Calculated properties

- ullmannite NiSbS, neutral S-on-Sb antisite defect, pure-element reservoirs, 24-atom supercell: DFT (LDA) (remark: doubtful: it includes the strain energy of another functional's geometry) E_form 0.50 eV
- c-Si(111), H-capped slab of thickness 18.8 Å: DFT-r2SCAN computed energy gap 1.04 eV [experimental value: bulk Si (diamond, Fd-3m): band gap 1.11 eV (298 K)]
- CdCl2-type NiI₂, freestanding sheet, 4-layer slab: rev-vdW-DF2 (remark: not the ground state) net magnetization 0.66 Bohr magnetons per atom
- Al₆AsP₂Sb₃ (#8): SevenNet-l3i5 (machine-learned potential) E_f -0.32 eV atom⁻¹
- HgZn4S3Se2 (Cm), neutral Hg-on-Zn antisite (site 4 of 4), 30-atom cell, from the pure elements: DFT-r2SCAN (remark: doubtful: it includes the strain energy of another functional's geometry) E_form 1.73 eV
- W₄Ge₃Si₅ (#8), Zr replacing W (site 2 of 4), 1 in every 12 substituted: DFT-PBEsol electronic density of states near the Fermi level (within about 0.4 eV) 0.222 states/eV per atom
- InGa₃P₄(112̄0) (#156), 9.9 Å thin film: DFT-r2SCAN electron affinity χ 3.82 eV
- SiO₂ (#152), neutral native O interstitial, periodic cell with 27 atoms: DFT (LDA) largest host-atom relaxation distance 0.891 angstrom
- Mg2ZnO3 (Immm), (010) surface, 4.3 Å film: r2SCAN+rVV10 electron affinity χ 2.27 eV
- Li2MgPb (Fm-3m), neutral Li vacancy, 32-atom cell: DFT-PBEsol (remark: doubtful) electronic density of states near the Fermi level (within about 0.4 eV) 0.249 states/eV per atom
- TiBr₄ (#15), S replacing Br (1-fold site), 12.5% S doping: DFT-HSE06 (remark: doubtful) computed max. energy gap near EF 1.072 eV
- MgCdZn₂O₄ (#1), neutral native Zn interstitial, periodic cell with 32 atoms: DFT-PBEsol largest host-atom relaxation distance 1.165 angstrom
- Sn2Si3C2Ge3 (Cm), (010) surface, 3.8 Å film: DFT (LDA) computed min. direct gap 1.108 eV
- MgZnF₄ (#109): DFT-PBEsol conduction-band effective mass 0.49 mₑ
- In2GaAs2Sb (P3m1), (11-20) surface, 4.4 Å film: DFT (LDA) computed energy gap 1.38 eV
- In2GaP2As (I-4m2): DFT-PBEsol a 4.090 angstrom, c lattice constant 17.50 angstrom, calculated density 4.949 g/cm3, average nearest-neighbor distance ⟨dNN⟩ 2.483 angstrom, mean interatomic distance between gallium and its 4 nearest neighbouring atoms 2.408 angstrom
- HfN(101̄0) (#194), 8.2 Å thin film: PET-OMat-S (machine-learned potential) E_surf 1.53 J/m^2
- Sc3AlN4 (R-3m), (11-20) surface, 4.6 Å film: DFT-PBEsol E_surf 3.14 J/m^2
- Pd, (311)-cut slab, thickness of about 10 Å, with substitution of the outermost Pd by Co: DFT-PBE electronic density of states near the Fermi level (within about 0.2 eV) 1.401 states/eV per atom, near-EF spin polarization -59.65 %, maximum local spin moment 2.153 Bohr magnetons
- rock-salt MgO(110), 16.5 Å thin film: GLLB-SC computed min. direct gap 5.854 eV [experimental value: bulk MgO (Fm-3m): band gap 7.8 eV]
- Gd₂O₂Se (#164), F replacing O, 25% F doping: DFT-PBEsol computed max. energy gap near EF 1.465 eV, computed ε(lowest unoccupied) − ε(highest occupied) 0.000 eV [experimental value: undoped Gd2O2Se (P-3m1): band gap 3.6 eV (powder)]
- ZrPtGe(110) (#216), 6.5 Å thin film: DFT-PBEsol average nearest-neighbor distance ⟨dNN⟩ 2.582 angstrom, slab thickness between the outermost nuclei 4.384 angstrom, shortest interatomic contact 2.526 angstrom
- Sn8Sb4Br3Cl (R-3m): MACE-MPA-0 (machine-learned potential) VRH shear modulus G 9.41 GPa, polycrystalline Young's modulus (Hill) 25.63 GPa, stiffness matrix element C11 47.02 GPa, stiffness matrix element C12 25.92 GPa, stiffness matrix element C13 25.10 GPa, stiffness matrix element C33 35.95 GPa
- Pb₃ZrTi₂O₉ (#6): DFT-PBEsol a 5.784 angstrom, unit-cell edge length b 3.967 angstrom, c lattice constant 8.937 angstrom
- Bi₂BrI₅ (#8), freestanding sheet, 1-layer: PET-OMat-S+D3(BJ) (machine-learned potential) E_f -0.75 eV atom⁻¹
- PtNiGeSi(010) (#11), 7.1 Å thin film: DFT-PBEsol E_surf 1.69 J/m^2
- Au (Fm-3m), (001) surface, 8.3 Å film: DFT-r2SCAN electronic density of states near the Fermi level (within about 0.2 eV) 0.291 states/eV per atom
- Cd₂AsBr (#160), In replacing Cd (3-fold site), 1 in every 14 substituted: DFT (LDA) a 4.401 angstrom, c lattice constant 20.97 angstrom, average nearest-neighbor distance at the 3-coordinate dopant site 2.562 angstrom, relative change in volume per atom 0.750 %
- Fe2GeSi (P21), (100) surface, 13.7 Å film: DFT-PBE average nearest-neighbor distance ⟨dNN⟩ 2.351 angstrom, slab thickness between the outermost nuclei 12.67 angstrom, shortest interatomic contact 2.314 angstrom
- Bi2Te2Se (R-3m), sheet, 2 layers: PBE+D3 computed energy gap 0.49 eV [experimental value: bulk Bi2Te2Se (R-3m): band gap 0.3 eV]
- Ti₃Ni₃O₈ (#166): CHGNet 0.3.0 (machine-learned potential) volume 11.1 Å³ per atom
- SnO2 (Pbca), (010) surface, 14.5 Å film: rigid-ion Morse (force field) E_surf 2.31 J/m^2